Computed values

[LAK] Ag₃In₂CoO₆ (space group C2/m): hole effective mass m_h* harmonically averaged over directions = 0.987 m_0
[PET-OMat-S (machine-learned potential)] KLaTi2O6 (space group I-42m), +1.5% biaxial strain in the (001) plane: volume = 12.4 Å³/atom
[PBEsol] ScGaAl6N8 (space group C2/m), -0.75% biaxial strain in the (100) plane: volume = 8.8 Å³/atom
[MACE-MPA-0 (machine-learned potential)] Li₂TaSbO₆ (space group R-3): elastic tensor component C44 = 112.1 GPa, isotropic Poisson ratio (VRH) = 0.216, longitudinal sound velocity v_l (polycrystalline) = 6.482 km/s, transverse wave speed c_T in a polycrystalline solid = 3.903 km/s, elastic-constant Debye temperature T_D = 579.4 K
[PBEsol] KBe₂BO₃F₂ (space group R-3c): volume = 11.9 Å³/atom; vs measured: volume 11.75 Å³/atom (291 K, diffraction)
[MACE-MPA-0 (machine-learned potential)] lutetium niobate (LuNbO₄) (space group I4₁/amd): wavenumber of the lowest-lying optical phonon at the Brillouin zone centre (negative if imaginary) = 42.02 cm-1
[MACE-MPA-0 (machine-learned potential)] MgPtTiO4 (space group Imma), -2% uniaxial strain along [001]: energy difference ΔE with respect to the unstrained lattice = 0.661 meV atom⁻¹, uniaxial stress (tension positive) = -0.788 GPa
[PET-OMAD-S (machine-learned potential)] Sc₄In₃N₇ (space group R3m): bulk modulus = 189 GPa
[GFN1-xTB (tight binding)] rhombohedral tungsten disulfide, +2% biaxial strain in the (10-10) plane, other dimensions held: energy difference ΔE with respect to the unstrained lattice = 6.110 meV atom⁻¹, average in-plane stress (tensile positive) = 2.723 GPa
[WC] tetragonal rutile tin dioxide, +2% biaxial strain in the (001) plane: calculated band gap E_g = 0.39 eV; vs measured: unstrained SnO2 (rutile, P42/mnm): band gap 3.54 eV (298 K, direct)
[PBE+D3(BJ)] Ba₂CdSnH₈ (space group P4mm), -2% biaxial strain in the (001) plane: N(E) within ~0.4 eV of E_F = 0.073 states/eV per atom, energy difference ΔE with respect to the unstrained lattice = 2.945 meV atom⁻¹, average in-plane stress (tensile positive) = -1.544 GPa
[AM05] ZrVN₂ (space group P4/mmm): N(E) within ~0.2 eV of E_F = 0.745 states/eV per atom, Fermi velocity averaged over the Fermi surface = 4.343 10⁵ m/s
[WC] LiC (space group Immm) (remark: doubtful: it includes the strain energy of another functional's geometry): formation energy from the elements = 0.02 eV/atom; vs measured: formation enthalpy -59 kJ/mol for Li2C2, or -0.153 eV/atom
[LDA (VWN)] PtPdNi2Ge4 (space group Pm): calculated band gap E_g = 0.00 eV
[SCAN] hexagonal Mg2Ni (space group P6222), +1.5% biaxial strain in the (10-10) plane: N(E) within ~0.4 eV of E_F = 0.487 states/eV per atom
[PBE] BaHgPb (space group C2/m): calculated band gap E_g = 0.00 eV